Simulation summary

At the SCAN level, L12 Rh3Zr shows a stiffness matrix element C33 of 362 GPa, a stiffness matrix element C44 of 159 GPa and a stiffness matrix element C66 of 159 GPa.
At the AM05 level, BaV2O6·H2O (P212121, no. 19) shows a stiffness matrix element C33 of 25.0 GPa, a stiffness matrix element C44 of 11.0 GPa and a stiffness matrix element C66 of 23.2 GPa.
According to DFT (PBEsol), chalcopyrite ZnGeP2 (I-42d) has a stiffness matrix element C33 of 130 GPa, a stiffness matrix element C44 of 66.2 GPa and a stiffness matrix element C66 of 65.6 GPa.
At the BLYP level, zircon-type VGdO4 shows a stiffness matrix element C33 of 269 GPa, a stiffness matrix element C44 of 41.3 GPa and a stiffness matrix element C66 of 16.5 GPa.
At the HSEsol level, skutterudite CoAs3 shows a stiffness matrix element C33 of 301 GPa, a stiffness matrix element C44 of 97.7 GPa and a stiffness matrix element C66 of 97.7 GPa.
Experiment gives SrO (Fm-3m) a C44 of 59.5 GPa (single crystal, 200 K). According to DFT-LDA, rock-salt SrO has a stiffness matrix element C33 of 209 GPa, a stiffness matrix element C44 of 56.0 GPa and a stiffness matrix element C66 of 56.0 GPa.
At the revPBE+D3 level, chalcopyrite SnZnP2 (I-42d, no. 122) shows a stiffness matrix element C33 of 110 GPa, a stiffness matrix element C44 of 53.6 GPa and a stiffness matrix element C66 of 53.5 GPa.
When Nb (Im-3m) is measured, the C44 is 29 GPa (bcc). According to vdW-DF3-opt2, Nb has a stiffness matrix element C33 of 254 GPa, a stiffness matrix element C44 of 13.4 GPa and a stiffness matrix element C66 of 13.4 GPa.
In experiments on WC (P-6m2), the C33 is 972 GPa (single crystal) and the C44 is 328 GPa (single crystal). At the PBE+D3 level, hexagonal WC (P-6m2, no. 187) shows a stiffness matrix element C33 of 981 GPa, a stiffness matrix element C44 of 318 GPa and a stiffness matrix element C66 of 244 GPa.
Experimentally, EuO (Fm-3m) has a C44 of 54.2 GPa (78 K). At the PBE0 level, rock-salt EuO shows a stiffness matrix element C33 of 188 GPa, a stiffness matrix element C44 of 56.6 GPa and a stiffness matrix element C66 of 56.6 GPa.
As measured, MgY (Pm-3m) has a C44 of 39 GPa. According to HSE06 hybrid DFT, B2 MgY (Pm-3m, no. 221) has a stiffness matrix element C33 of 60.9 GPa, a stiffness matrix element C44 of 45.4 GPa and a stiffness matrix element C66 of 45.4 GPa.
Experiment gives CdGeAs2 (I-42d) a C33 of 86.6 GPa (single crystal), a C44 of 43.2 GPa (single crystal) and a C66 of 42.3 GPa (single crystal). According to rVV10, chalcopyrite CdGeAs2 (I-42d, no. 122) has a stiffness matrix element C33 of 67.1 GPa, a stiffness matrix element C44 of 34.0 GPa and a stiffness matrix element C66 of 32.1 GPa.
As measured, CrB2 (P6/mmm) has a C33 of 343.3 GPa (single crystal, 300 K, rectangular parallelepiped resonance), a C44 of 143.1 GPa (single crystal, 300 K, rectangular parallelepiped resonance) and a C66 of 233.2 GPa (single crystal, 300 K, rectangular parallelepiped resonance). At the r2SCAN+rVV10 level, AlB2-type CrB2 shows a stiffness matrix element C33 of 409 GPa, a stiffness matrix element C44 of 152 GPa and a stiffness matrix element C66 of 266 GPa.
Measurements on CaF2 (Fm-3m) find a C44 of 33.9 GPa (fluorite, single crystal, 298 K) and a C66 of 33.8 GPa (fluorite, single crystal). According to PBE0, α-CaF2 has a stiffness matrix element C33 of 165 GPa, a stiffness matrix element C44 of 32.7 GPa and a stiffness matrix element C66 of 32.7 GPa.
When AgBr (Fm-3m) is measured, the C44 is 7.2 GPa (bromyrite, single crystal, 299 K). At the MS2 level, B1 AgBr shows a stiffness matrix element C33 of 64.1 GPa, a stiffness matrix element C44 of 6.3 GPa and a stiffness matrix element C66 of 6.3 GPa.
Experimentally, W2ZrO8 (P213) has a C44 of 26.2 GPa (alpha, cubic, single crystal, 300 K, pulse-echo ultrasound). According to r2SCAN+D3, alpha-W2ZrO8 (remark: D3 may have made this false) has a stiffness matrix element C33 of 155 GPa, a stiffness matrix element C44 of 26.4 GPa and a stiffness matrix element C66 of 26.4 GPa.
At the vdW-DF2 level, alpha-As2Te3 (C2/m) shows a stiffness matrix element C33 of 27.7 GPa, a stiffness matrix element C44 of 18.6 GPa and a stiffness matrix element C66 of 5.2 GPa.
At the PBE+U level, half-Heusler CoZrSb shows a stiffness matrix element C33 of 267 GPa, a stiffness matrix element C44 of 68.0 GPa and a stiffness matrix element C66 of 68.0 GPa.
At the vdW-DF3-opt2 level, Ti3SiC2 (P63/mmc) shows a stiffness matrix element C33 of 360 GPa, a stiffness matrix element C44 of 157 GPa and a stiffness matrix element C66 of 141 GPa.
In experiments on ZnO (P63mc), the C33 is 210.9 GPa (single crystal), the C44 is 42.3 GPa (single crystal) and the C66 is 44.3 GPa (hexagonal, class 6mm). At the PBE0 level, ZnO shows a stiffness matrix element C33 of 221 GPa, a stiffness matrix element C44 of 42.8 GPa and a stiffness matrix element C66 of 45.8 GPa.
In the lab, NbN (Fm-3m) shows a C44 of 117 GPa (295 K, neutron scattering). According to optB86b-vdW, rock-salt NbN has a stiffness matrix element C33 of 710 GPa, a stiffness matrix element C44 of 73.6 GPa and a stiffness matrix element C66 of 73.6 GPa.
According to RPBE, scheelite-type ZrGeO4 has a stiffness matrix element C33 of 237 GPa, a stiffness matrix element C44 of 55.2 GPa and a stiffness matrix element C66 of 89.0 GPa.
At the revPBE level, Fe7C3 (Pnma, no. 62) shows a stiffness matrix element C33 of 396 GPa, a stiffness matrix element C44 of 104 GPa and a stiffness matrix element C66 of 51.6 GPa.
In the lab, CaWO4 (I41/a) shows a C33 of 130.2 GPa (300 K, ultrasound velocities), a C44 of 34 GPa (single crystal, 293 K) and a C66 of 44.9 GPa (single crystal, 293 K). According to revTPSS, CaWO4 (I41/a) has a stiffness matrix element C33 of 125 GPa, a stiffness matrix element C44 of 29.7 GPa and a stiffness matrix element C66 of 35.3 GPa.